| crystal | space group | functional | volume [Å³ per atom] | experiment |
|---|---|---|---|---|
| L12 LaPb3 | Pm-3m | GGA-PBE | 30.8 | volume = 30.16 Å³/atom (diffraction) |
| NaTl-type CdLi | - | PET-OMat-S (machine-learned potential) | 19.2 | - |
| Cs2Pb2Cl3I3 | Pmmm | MACE-MPA-0 (machine-learned potential) | 45.2 | - |
| ReSSe | P-1 | PET-MAD-S 1.6+D3(BJ) (machine-learned potential) | 19.6 | - |
| CGe₂N₈Si₃ | Pm, No. 6 | DFT-LDA | 10.0 | - |
| GePt₃Si₃Ti | Pm, No. 6 | GGA-PBEsol | 15.4 | - |
| Br₃CaMgPSn | Pmmm, No. 47 | MACE-MPA-0 (machine-learned potential) | 28.4 | - |
| hcp Sc | P63/mmc | GGA-PBE | 24.6 | volume = 25.00 Å³/atom (diffraction) |
| CsF₂K | P4/mmm, No. 123 | GGA-PBE | 24.8 | - |
| rock-salt lithium chloride | - | r2SCAN meta-GGA | 16.7 | volume = 17.00 Å³/atom (diffraction) |
| C₂Nb₃V | P3m1, No. 156 | PET-OMAD-S (machine-learned potential) | 13.0 | - |
| Br₂CsLi | P4/nmm, No. 129 | GGA-PBE | 34.6 | - |